Compound & Space group & Functional & Remark & Calculated band gap [eV] & measured \\
\hline
Mn4Se3S & P-43m & HSE06 & - & 3.2 & - \\
CaIn2SnO6 & R3 & HSE06 & - & 3.4 & - \\
Tb2CdTl3 & Cmmm & PBEsol & 4f levels left out & 0.0 & - \\
TlSeH & Cmc21 & G0W0 with spin-orbit coupling & - & 2.4 & - \\
SbAsO3 & P21 & rev-vdW-DF2 & - & 3.2 & - \\
CsHgBi & P-6m2 & r²SCAN+rVV10 & - & 0.0 & - \\
CdPdF4 & I4/mcm & HSE06 & - & 3.4 & - \\
CsSnBrCl2 & P21/c & HSE06 & - & 3.9 & CsSnBrCl2 (alloy, Pm-3m): band gap = 2.42 eV (diffuse reflectance) \\